compound; symmetry; system; functional; remark; V/N [Å³ per atom]; observed
tetragonal Sn₂In₂Ag; I4/mmm; +2% uniaxial strain along [110]; PET-OMAD-S (machine-learned potential); -; 23.9; -
monoclinic Cu₄Ni; C2/m; -3% biaxial strain in the (001) plane; PBE; -; 11.4; -
ZrW2TiSi4; Pm; -; SevenNet-l3i5 (machine-learned potential); -; 15.1; -
InI3; P21/c; +3% biaxial strain in the (001) plane; r2SCAN+D3(BJ); -; 45.3; -
WS3; Pm-3m; at 3 GPa; LDA; -; 24.0; -
trigonal Mo₂S₃Se; P3m1; -; PET-OMAD-S+D3(BJ) (machine-learned potential); -; 16.8; -
trigonal Ge₂S₃Te; P3m1; -; vdW-DF-C09; -; 21.5; -
ZrMo2HfSi4; Pmm2; at 4 GPa; PET-OMat-S (machine-learned potential); -; 16.1; -
CdMg2O3; P3m1; -; PET-OMat-S (machine-learned potential); -; 13.7; -
orthorhombic PdK₂Br₃Cl; Amm2; -; PBEsol; -; 31.8; -
orthorhombic Mo₃WN₄; Imm2; -2.4% uniaxial strain along [001]; PET-MAD-S 1.6 (machine-learned potential); -; 10.0; -
cubic WP (tungsten monophosphide); Fm3̄m; -; PBE; -; 15.3; WP (Pnma): volume = 14.39 Å³/atom (diffraction)
ZnCdSi2O6; Cm; -1.5% biaxial strain in the (010) plane; PBEsol; -; 9.4; -
LiRh; P-6m2; -2% biaxial strain in the (0001) plane; SevenNet-l3i5 (machine-learned potential); -; 13.1; -
anatase HfO2; I41/amd; -; AM05; -; 14.0; HfO2 (P21/c): volume = 11.53 Å³/atom (diffraction)
T′-phase lanthanum copper oxide; -; -; MACE-MPA-0 (machine-learned potential); -; 14.7; La2CuO4 (Cmce): volume = 13.63 Å³/atom (diffraction)
tetragonal Ge₃Sn; P4̄m2; +2.4% uniaxial strain along [110]; PET-OMAD-S (machine-learned potential); -; 25.8; -
pseudobrookite-type magnesium dititanate; -; -; r2SCAN; -; 11.4; volume = 11.37 Å³/atom (diffraction)
cubic Laves phase yttrium dialuminide; -; -; SCAN; -; 20.2; -
hexagonal Co₆TiTa; P6̄m2; -; PBEsol; -; 11.3; -
monoclinic Hf₄S₇Se; Pm; -; PBE+D3(BJ); -; 22.2; -
triclinic Li₃ScAs₂Mo₂O₁₄; P1̄; -; PBE; -; 12.4; -
GeSi5C6; P3m1; -3% uniaxial strain along [11-20]; CHGNet 0.3.0 (machine-learned potential); -; 10.7; -
rhombohedral germanium(II) telluride; -; at 4.5 GPa; SevenNet-l3i5 (machine-learned potential); -; 25.1; GeTe (Fm-3m) at ambient pressure: volume = 27.16 Å³/atom (diffraction)
Ti2ZrMoC4; C2/m; +1.5% biaxial strain in the (001) plane; r2SCAN; -; 11.1; -
orthorhombic Sn₂MgO₃; Cmc2₁; -; MACE-MPA-0 (machine-learned potential); -; 18.3; -
murashkoite (iron(III) phosphide); -; -; PBEsol; -; 11.0; volume = 11.80 Å³/atom (diffraction)
cubic VCr₄CuS₈; F4̄3m; -1.5% biaxial strain in the (001) plane; MACE-MPA-0 (machine-learned potential); not the ground state; 17.6; -
Pb2HfSnO6; I4mm; at 6 GPa; SevenNet-0 (machine-learned potential); -; 13.8; -
Cd2Sc2InGaO8; C2/m; -2% biaxial strain in the (010) plane; PET-OMat-S (machine-learned potential); -; 13.0; -
L12 Ni3Fe; Pm-3m; -; PBE; -; 11.1; volume = 11.14 Å³/atom (diffraction)
monoclinic NbW₃Ge₂Si₆; C2/m; -; SevenNet-l3i5 (machine-learned potential); -; 14.4; -